compound; symmetry; lab value; theory; volume per atom [Å³ per atom]
RuAs; Pnma; -; r²SCAN; 15
tetragonal Ag6GeO4(SO4); I41/amd; volume = 14.42 Å³/atom (diffraction); r²SCAN; 14
AlTa2O6; P42/mnm; -; PBE0; 11
orthorhombic Nb3Mo3AlSn; Pmm2; -; r2SCAN+rVV10; 17
Ca4Al2Si2O11; R-3c; -; r²SCAN; 11
CaZn(CO3)2; R-3; -; r²SCAN; 11
hexagonal MgHfB4; P6/mmm; -; r²SCAN; 10
monoclinic Ag2SiS3; P21/c; -; r²SCAN; 21
monoclinic Zn2Si2SbAs3; C2; -; r²SCAN; 23
orthorhombic Al4SiC4; Pnma; Al4SiC4 (P63mc): volume = 11.20 Å³/atom (298 K, diffraction); HSE; 11
triclinic LiTl4F5; P-1; -; r2SCAN+rVV10; 19
orthorhombic Th2Ru2Pb; Cmmm; -; rev-vdW-DF2; 24
orthorhombic Y2Ni5Cu5; Pmmm; -; r²SCAN; 14
rhombohedral AlSb(BO3)2; R-3; -; r²SCAN; 10
double perovskite La2MgZrO6; -; -; r2SCAN+U; 13
hexagonal KNi3S3; P63/m; -; r2SCAN+rVV10; 18
hexagonal Ti2MnFe3; P63/mmc; -; r²SCAN; 14
tetragonal TiW8; I4/mmm; -; r²SCAN; 16
wolframite-type ScTaO4; P2/c; -; r2SCAN+D4; 12
BaTe2O6; Cmcm; -; r²SCAN; 15
orthorhombic NiCu3; Cmmm; -; r²SCAN; 11
hexagonal YGaO3; P63cm; -; r2SCANh; 12
cubic MgPdTe; F-43m; -; r2SCAN+rVV10; 21
monoclinic NiPdSi2; P21/m; -; r²SCAN; 13